DFT results

Calculations on C2N2 (space group Pbca) (at 4 GPa) with MACE-MPA-0+D3(BJ) (machine-learned potential) (remark: doubtful: it relaxed to a cell whose proportions differ from the given one's by over 8%; without LO-TO splitting) yield a highest optical phonon frequency at Γ of 2429 cm-1. As measured, C2N2 (Pbca) at ambient pressure has a highest zone-centre phonon of 2340 cm⁻¹ (20 K, Raman spectroscopy).
With HSE06 hybrid DFT, we obtain for VTiSi2C4 (space group P3m1) (on the lattice of WTiSi2C4) (remark: without LO-TO splitting) a highest optical phonon frequency at Γ of 819 cm-1.
Calculations on BrF3 (space group Cmc21, no. 36) with rVV10 (remark: without LO-TO splitting) yield a highest optical phonon frequency at Γ of 572 cm-1.
Calculations on L12 TiPd3 (-1.5% isotropic strain within the (111) plane) with DFT (PBEsol) (remark: without LO-TO splitting) yield a highest optical phonon frequency at Γ of 243 cm-1.